DFT results

According to HISS, tetragonal YC2 (I4/mmm) (+3.6% shear strain between [100] and [001]) has a calculated band gap of 0.00 eV. When unstrained YC2 (I4/mmm) is measured, the band gap is 0 eV (a metal, no gap).